First-principles data

Within LDA, a sheet of r-boron nitride (2 monolayers) (remark: doubtful) is found to have a CBM depth below vacuum of 1.7 eV. When BN (cubic, F-43m) is measured, the electron affinity is -0.3 eV. The (100) surface of Al5PAs4 [I-4] (17.8 Å film) was studied in PBEsol, where its CBM depth below vacuum equals 4.5 eV. A (11-20) film of MgZnSe2 (about 8 Å thick ({110} on the underlying cubic axes), with Te for the outermost Se) was studied in HSE06+D3(BJ)-ATM, where its CBM depth below vacuum equals 3.2 eV. The (11-20) surface of CdZn4Se3Te2 [R3m] (4.2 Å film) was studied in PBEsol, where its CBM depth below vacuum equals 3.3 eV. Within HSE06@PBE, the (001) surface of SnS2 [Fd-3m] (7.9 Å film) is found to have a CBM depth below vacuum of 4.7 eV. In the lab, SnS2 (2H polytype, hexagonal layered, P-3m1) shows an electron affinity of 4.16 eV (single crystal, (001) face, 300 K, IPES and XPS secondary electron cut-off). Within PBE+D3(BJ), a sheet of WMoSe4 [Pmma] (2 layers) is found to have a CBM depth below vacuum of 3.9 eV. Within LDA, the (110) surface of zinc-blende InP [F-43m] (12.5 Å film) is found to have a CBM depth below vacuum of 4.4 eV. In experiments on it, the electron affinity is 4.38 eV (single crystal, (110) face, photoelectric threshold minus gap). The (111) facet of cubic diamond (carbon) (d_slab = 8.2 Å, hydrogen termination) was studied in PBEsol, where its CBM depth below vacuum equals 0.8 eV. Within PW91, a sheet of Hf3SSe7Ti [Cm, No. 8] (2 monolayers) is found to have a CBM depth below vacuum of 5.3 eV. A (0001) film of AlGaO3 (thickness ≈ 9 Å) was studied in PBE, where its CBM depth below vacuum equals 3.1 eV. Within revTPSS, the (0001) facet of rhodium(III) oxide (Rh2O3) [R-3c, No. 167] (7.0 Å thick) is found to have a CBM depth below vacuum of 4.4 eV. Within PBEsol, a (0001) film of gallium oxide (Ga2O3) (thickness ≈ 9 Å) is found to have a CBM depth below vacuum of 4.1 eV.